{"formula": "orthorhombic La2CoO4", "sg": "Cmce, #64", "xc": "r²SCAN linear response, mean field", "mean-field Néel temperature T_N from linear-response theory [K]": 325}
{"formula": "hexagonal thallium bismuth telluride (TlBiTe2)", "sg": "P6_3/mmc, #194", "xc": "HSE06 with spin-orbit coupling", "computed VBM–CBM gap [eV]": 0.00}
{"formula": "layered LCO", "xc": "r²SCAN+U+rVV10", "V/N [Å^3/atom]": 7.9, "expt.": "volume = 8.04 Å³/atom (298 K, diffraction)"}
{"formula": "monoclinic Cd1 Na1 O3 Y1", "sg": "C2/m, #12", "xc": "r²SCAN+rVV10", "enthalpy of formation [eV/atom]": -2.49}
{"formula": "hexagonal Fe1 Sb2 Sc6", "sg": "P-62m, #189", "xc": "PBE", "bulk modulus B [GPa]": 75}
{"formula": "monoclinic F12 Na5 Ni2", "sg": "C2, #5", "xc": "r²SCAN+U", "remark": "the magnetic order is undecided", "maximum magnetic moment on an individual atom [μ_B]": 0.89, "magnetization [T]": 0.05, "FM stabilisation energy against the most favourable competing order [meV per magnetic atom]": 0.0}
{"formula": "hexagonal Ge1 Rh1 Ti1", "sg": "P-62m, #189", "xc": "r2SCAN", "volumetric mass density [g cm⁻³]": 8.20, "formation energy ΔEcp relative to the most competing phases [meV atom⁻¹]": 21, "E_coh [eV/atom]": 5.47, "D(EF) [per eV per atom]": 0.84}
{"formula": "cubic ordered Cd0.5Zn0.5Cl2", "sg": "Fd-3m, #227", "xc": "r²SCAN+rVV10", "computed VBM–CBM gap [eV]": 2.05}